First-principles data

When AgTlSe2 [P3m1] is calculated with GGA-PBEsol, the atomic volume is 28.5 Å3/atom. Experiment gives AgTlSe2 (P-31m) a volume of 28.01 Å³/atom (diffraction). When KLiTaNbO6 [R3] is calculated with SevenNet-0 (machine-learned potential), the atomic volume is 12.9 Å3/atom. We ran GGA-PBEsol on spinel CdAl2S4 [Fd-3m] and found that its formation energy per atom is -1.00 eV atom⁻¹. When a two-dimensional structure of CdMnCl4 (-1% uniaxial strain in its plane, at right angles to a shortest lattice vector) is calculated with PBE+U, the CBM depth below vacuum is 3.59 eV.